Calculations on HoRuB2 (Pnma) with r²SCAN yield a volume of 12 Å³ per atom.
Calculations on MgPtMoO6 (P6322) with r²SCAN yield a volume of 12 Å³ per atom.
With HSE, we obtain for VO (Pbcm) a volume of 10 Å³ per atom. As measured, VO (Fm-3m) has a volume of 8.57 Å³/atom (diffraction).
With r2SCAN+U, we obtain for Ni3HfO5 (Cm) a volume of 11 Å³ per atom.
With r2SCAN+rVV10, we obtain for RbBC8 (P-62m) a volume of 14 Å³ per atom.
With r2SCAN+U, we obtain for Ni2IrO5 (Pc) a volume of 10 Å³ per atom.
Calculations on Ca3N2 (C2/m) with r²SCAN yield a volume of 20 Å³ per atom.
With r²SCAN, we obtain for Cr3Ni3Pd (I4mm) a volume of 12 Å³ per atom.
Calculations on CrCoSi (Pnma) with r²SCAN yield a volume of 12 Å³ per atom.
With r²SCAN, we obtain for FeF4 (I4_1/amd) a volume of 14 Å³ per atom.
With r²SCAN, we obtain for Pt2MnIn (I4/mmm) a volume of 16 Å³ per atom.
Calculations on Mg3Ti4O8 (Immm) with r2SCAN+U yield a volume of 10 Å³ per atom.